* tetragonal MnZr2Ge2 (space group P4/mbm): r2SCAN cell volume per atom 18 A^3/atom
* Ba5In2NbO10 (space group P4/mmm): r2SCAN cell volume per atom 17 A^3/atom
* Ca2MnVO6 (space group P21/c): r2SCAN cell volume per atom 10 A^3/atom
* CsY2Au7 (space group R-3m): r2SCAN cell volume per atom 28 A^3/atom
* rhombohedral V3Ba6SbO16 (space group R3m): r2SCAN cell volume per atom 16 A^3/atom
* Hf6Pd16Ge7 (space group Fm-3m): LDA cell volume per atom 15 A^3/atom
* GaNb7S16 (space group P1), no spin: r²SCAN+rVV10 cell volume per atom 20 A^3/atom
* ScTiAsP (space group P4/nmm): r²SCAN+rVV10 cell volume per atom 18 A^3/atom
* cubic Mg7Sc (space group Fm-3m), no spin: r2SCAN cell volume per atom 23 A^3/atom
* monoclinic P2O3 (space group P2_1): r²SCAN+rVV10 cell volume per atom 15 A^3/atom [measured: P2O3 (P21/m): volume 16.60 Å³/atom (diffraction)]
* cubic Ir2FeLi (space group Fm-3m): r2SCAN cell volume per atom 13 A^3/atom
* monoclinic Bi31In33O (space group Pm): r²SCAN+rVV10 cell volume per atom 30 A^3/atom
* rhombohedral MgSrTe2 (space group R-3m): r²SCAN+rVV10 cell volume per atom 31 A^3/atom
* tetragonal Al7Ga8Ag16LaSe32 (space group P-4): HSEsol cell volume per atom 25 A^3/atom
* orthorhombic Nb3Cl7 (space group Cmce): r²SCAN+rVV10 cell volume per atom 23 A^3/atom [measured: volume 22.77 Å³/atom (diffraction)]
* orthorhombic BeOsSi (space group Pnma): r2SCAN cell volume per atom 11 A^3/atom
* tetragonal BeZnSi2N4 (space group I-4): r²SCANh cell volume per atom 9 A^3/atom
* tetragonal Pb2Ni5Ti (space group I4/mmm): r2SCAN cell volume per atom 17 A^3/atom
* Be2Si2AsP3 (space group C2): r2SCAN cell volume per atom 17 A^3/atom
* monoclinic V20PTe15 (space group Pm): PBEsol cell volume per atom 19 A^3/atom
* rhombohedral RhSc6LiBr12 (space group R-3): r2SCAN cell volume per atom 27 A^3/atom
* Na14Cd3Sb4O20 (space group P1): r2SCAN cell volume per atom 12 A^3/atom
* orthorhombic NiTmC2 (space group Amm2): r2SCAN cell volume per atom 12 A^3/atom
* orthorhombic Mg3N2 (space group Amm2): r2SCAN cell volume per atom 14 A^3/atom